## ordered PdTeSe₀.₅S₀.₅ (Pm)
PET-OMat-S (machine-learned potential) results
atomic volume: 22.0 Å^3/atom

## Bi1 Co1 Te1 (Pmn2₁)
BEEF-vdW results
atomic volume: 23.2 Å^3/atom

## Au1 Cu1 In4 (P4/mmm)
HSEsol results
atomic volume: 21.6 Å^3/atom

## silicon (C2/m), under uniaxial strain of +1% in the [100] direction
PET-OMat-S (machine-learned potential) results
atomic volume: 21.4 Å^3/atom
experimental value: unstrained Si (Fd-3m): volume = 20.02 Å³/atom (diffraction)